DFT results

AlIn2Zr (I-4m2, No. 119) / LAK / average volume per atom 21.7 Å³/atom
NbMoSeTe3 (P3m1) / vdW-DF-C09 (remark: doubtful: a missing or small moment may come from starting with too little spin, or none) / magnetic moment 0.00 μ_B/atom
ordered BaGa0.5Al3.5 (P-4m2, No. 115) / hybrid DFT (HSE06) / average volume per atom 23.3 Å³/atom
ZnCuMn3Hf (R3m, No. 160) / MACE-MPA-0 (machine-learned potential) / polycrystalline shear modulus in the Voigt-Reuss-Hill approximation 54.31 GPa / VRH-averaged elastic modulus E 143.6 GPa / maximum zone-centre vibrational frequency of the computational cell 278.7 1/cm / mixing energy relative to HfCu4Zn and HfMn4Zn in the F-43m structure 64.18 meV per atom / νH 0.322 / vL (polycrystal) 4.612 km s⁻¹
SrAlZn2Si2 (P-3m1) / hybrid DFT (HSE06) / formation energy -0.11 eV/atom
Sr2CN2F2 (P-3m1, No. 164) / optPBE-vdW / electron effective mass m* 0.61 mₑ
ordered Sc0.5Ga0.25Al0.25N (P4mm, No. 99) / DFT-PBEsol (remark: doubtful: the gap is so narrow that the bands may be inverted) / directionally averaged hole effective mass (harmonic mean) 0.363 mₑ
β-MoGe2 (I4/mmm), +0.8% uniaxial strain along [001] / r²SCAN+D3(BJ) / average volume per atom 14.9 Å³/atom [measured: unstrained MoGe2 (Pnma): volume = 15.65 Å³/atom (diffraction)]